DFT results

[Stillinger-Weber (force field)] Zn6S5Te [P3m1]: volume per atom = 21 Å^3/atom
[r2SCAN] hexagonal CdRbP [P6̄m2]: volume per atom = 30 Å^3/atom
[PET-OMAD-S (machine-learned potential)] cubic V₄NbZr [F4̄3m], -0.5% uniaxial strain along [111]: volume per atom = 15 Å^3/atom
[r2SCAN] rhombohedral Ni₂PdCo [R3m], +2.4% biaxial strain in the (0001) plane: volume per atom = 12 Å^3/atom
[HSE06] tetragonal YB₂C₂ [I4/mcm]: volume per atom = 10 Å^3/atom
[LDA] orthorhombic Al₄PtRh₃ [Pmmm], at 6 GPa: volume per atom = 13 Å^3/atom
[PBEsol] Ru6Zn2SiGe3 [I4mm]: volume per atom = 13 Å^3/atom
[PBEsol] rhombohedral AlGa₃P₂As₂ [R3m], +3% biaxial strain in the (11-20) plane: volume per atom = 22 Å^3/atom
[HSE06] rhombohedral Cr₃N₂ [R3̄m]: volume per atom = 9 Å^3/atom
[HSE06] Ti6AlInN2 [Fm-3m]: volume per atom = 14 Å^3/atom
[SevenNet-l3i5 (machine-learned potential)] K2RbScI6 [R3]: volume per atom = 50 Å^3/atom
[rev-vdW-DF2] tetragonal nickel monoboride [I4₁/amd]: volume per atom = 8 Å^3/atom; vs expt.: NiB (Cmcm): volume = 8.02 Å³/atom (diffraction)